Computed values

PET-OMat-S (machine-learned potential) run on ilmenite-type NaNbO3 finished: average volume per atom = 13.5 Å^3/atom; vs observed: volume 12.83 Å³/atom (diffraction)